At the r2SCAN+rVV10 level, monoclinic SnTe₅ (space group P2/m) shows a volume of 32.2 Å³ per atom. At the r2SCAN+rVV10 level, monoclinic RbNbSe₂ (space group P2₁/m) shows a volume of 24.3 Å³ per atom. At the r2SCAN level, orthorhombic La₂In₃Pb₅ (space group Cmmm) shows a volume of 29.5 Å³ per atom. According to r2SCAN, orthorhombic Mn₅AlB₆ (space group Pmmm) has a volume of 8.8 Å³ per atom. At the r2SCAN+rVV10 level, LiMgMnIn12Ga2As16 (space group Fmm2) shows a volume of 26.4 Å³ per atom. According to r2SCAN+rVV10, tetragonal Li₂Mg₂SbAs (space group I4̄2d) has a volume of 21.6 Å³ per atom. According to r2SCAN+rVV10, K2MgSnS4 (space group I-42m) has a volume of 24.4 Å³ per atom. At the r2SCAN level, rhombohedral Ca₄NiO₆ (space group R3̄c) shows a volume of 12.0 Å³ per atom. According to LDA, Ru3Zn (space group Pmma) has a volume of 13.0 Å³ per atom. According to r2SCAN+U+rVV10, orthorhombic CuZrTiO₅ (space group P2₁2₁2₁) has a volume of 11.0 Å³ per atom. In the lab, CuZrTiO5 (P212121) shows a volume of 11.01 Å³/atom (295 K, diffraction). At the r2SCAN level, orthorhombic ScAl₂N₃ (space group Immm) shows a volume of 9.4 Å³ per atom. At the PBEsol level, monoclinic TaW₃B₄ (space group Pm) shows a volume of 10.5 Å³ per atom. According to r2SCAN, TlLuO2 (space group R-3m) has a volume of 16.1 Å³ per atom. At the r2SCAN level, Tm3TaPt12 (space group P4/mmm) shows a volume of 16.4 Å³ per atom. At the r2SCAN level, HfTiC2 (space group R-3m) shows a volume of 11.3 Å³ per atom. At the r2SCAN level, trigonal Be₂InNb₆O₁₁ (space group P3̄m1) shows a volume of 14.0 Å³ per atom. At the r2SCAN level, orthorhombic CaNi₃₅Zn₂₂Ge₆ (space group Cmmm) shows a volume of 11.8 Å³ per atom. At the r2SCAN level, orthorhombic Pd₅Zn (space group Cmcm) shows a volume of 14.8 Å³ per atom. At the r2SCAN+rVV10 level, trigonal CsSc₃Zr₄N₈ (space group P3m1) shows a volume of 13.0 Å³ per atom. At the r2SCAN+rVV10 level, trigonal InAlTeO₆ (space group P312) shows a volume of 11.0 Å³ per atom. At the HSE06 level, monoclinic CdGa₇Al₇PbAs₁₆ (space group C2) shows a volume of 23.7 Å³ per atom. According to r2SCAN, trigonal NiAs₂O₆ (space group P3̄1m) has a volume of 9.7 Å³ per atom. According to r2SCAN, Ac3Sb2N (space group Pnma) has a volume of 34.2 Å³ per atom. According to r2SCAN, kyawthuite (bismuth antimonate) (space group C2/c) has a volume of 13.2 Å³ per atom. Measurements on it find a volume of 12.86 Å³/atom (293 K, diffraction). At the r2SCAN level, Ba3PtTe2 (space group Fddd) shows a volume of 40.1 Å³ per atom. At the HSE06 level, tetragonal ordered Mg₀.₇₅Zn₀.₂₅O (space group I4/mmm) shows a volume of 9.4 Å³ per atom. At the PBEsol level, hexagonal Ti₃₆SnSi₁₇N₁₈ (space group P6̄m2) shows a volume of 12.1 Å³ per atom. According to r2SCAN, cubic NaCu₃Ti₂Ta₂O₁₂ (space group Pn3̄) has a volume of 10.4 Å³ per atom. At the r2SCAN level, tetragonal PrIrSi (space group P4/nmm) shows a volume of 21.3 Å³ per atom. According to r2SCAN, orthorhombic SrCaHf₂O₆ (space group Pmc2₁) has a volume of 13.2 Å³ per atom. At the r2SCAN+rVV10 level, monoclinic Cs₂ScTiO₃N (space group P2₁/m) shows a volume of 18.1 Å³ per atom. According to r2SCAN+U+rVV10, Ni(NO3)2 (space group P-1) has a volume of 11.2 Å³ per atom. When Ni(NO3)2 (Pa-3) is measured, the volume is 10.85 Å³/atom (diffraction).